We ran DD-RSH-CAM on BeZn2O3 [#44] and found that its theoretical smallest direct gap is 5.308 eV.

We ran HSE06+D3(BJ) on bismuthinite (Bi2S3) and found that its theoretical smallest direct gap is 2.063 eV. In the lab, Bi2S3 (Pnma) shows a smallest direct gap of 1.7 eV (electrodeposited film).

We ran LDA (VWN) on ilmenite-type CaSnO3 and found that its theoretical smallest direct gap is 3.315 eV.

We ran DFT-PBEsol on 2H-CuAlO2 [#194] (-2.4% (11-20) biaxial strain) and found that its theoretical smallest direct gap is 2.433 eV.

We ran DFT-r2SCAN on CdHgS2 [I-42d] (+0.5% biaxial strain in the (100) plane) and found that its theoretical smallest direct gap is 0.616 eV.

We ran GW (G0W0@r2SCAN) on fluorite-type SrCl2 ([110] axis strained by -2.4%, remaining dimensions unchanged) and found that its theoretical smallest direct gap is 8.243 eV. In experiments on unstrained SrCl2 (Fm-3m), the band gap is 7.5 eV (Cl K and L2).

We ran DD-r2SCANH on KNbSe2 [#194] (using the KNbS2 cell parameters) and found that its theoretical smallest direct gap is 1.988 eV.

When stannite Cu2CdSiTe4 [I-42m] (+1% biaxial strain in the (001) plane) is calculated with DFT-PBEsol, the theoretical smallest direct gap is 0.302 eV.

We ran r2SCANh on SrCuTeF [#129] ([100] axis strained by +2.4%, remaining dimensions unchanged) and found that its theoretical smallest direct gap is 2.354 eV.

We ran DFT-HSE06 on ZnB2O4 [#15] and found that its theoretical smallest direct gap is 6.793 eV.

When B2PAs [#115] (-0.75% (100) biaxial strain) is calculated with DD-r2SCANH, the theoretical smallest direct gap is 1.960 eV.

When Na2H2SSe [#6] is calculated with WC, the theoretical smallest direct gap is 2.724 eV.

We ran DFT-HSE06 on Cu2Ga2SeTe3 [#5] (-1.2% (001) biaxial strain) and found that its theoretical smallest direct gap is 1.340 eV, its E_strain is 2.189 meV per atom and its average of the two in-plane principal stresses (tension taken as positive) is -1.137 GPa.

When Sr2Ta2O7 [C2/m] is calculated with DFT-r2SCAN, the theoretical smallest direct gap is 5.237 eV. As measured, Sr2Ta2O7 (Cmcm) has a band gap of 4.6 eV.

We ran DFT-HSE06 on ordered SnSe0.5S1.5 [#166] (+2.4% (0001) biaxial strain) and found that its theoretical smallest direct gap is 1.532 eV.

When In2Te3 [#109] is calculated with DFT-HSE06, the theoretical smallest direct gap is 2.050 eV. As measured, In2Te3 (F-43m) has a smallest direct gap of 1.14 eV (298 K).

We ran DFT-PBEsol on Al2GeSe [#122] (+2% (001) biaxial strain) and found that its theoretical smallest direct gap is 1.162 eV.

We ran CAM-B3LYP on CsLi2Sb [Amm2] and found that its theoretical smallest direct gap is 3.464 eV.

We ran DFT-HSE06 on CaMgS2 [Cmcm] and found that its theoretical smallest direct gap is 4.066 eV.

We ran mTASK on 3R-WS2 [#160] and found that its theoretical smallest direct gap is 2.068 eV. Experimentally, it has a smallest direct gap of 2.06 eV (3R, 77 K, A exciton transition energy, exciton binding not added).

We ran DFT-HSE06 on Ga2B2AsP3 [#6] and found that its theoretical smallest direct gap is 1.235 eV.

We ran HISS on PbSnO3 [#63] and found that its theoretical smallest direct gap is 4.183 eV. Experimentally, PbSnO3 (Fd-3m) has a band gap of 2.8 eV (powder, UV-vis diffuse reflectance).

We ran revPBE0 on SrCuLaSe3 [#11] and found that its theoretical smallest direct gap is 2.224 eV.

We ran M08-HX on Mg2Sn3S3Se2 [R-3m] and found that its theoretical smallest direct gap is 2.393 eV.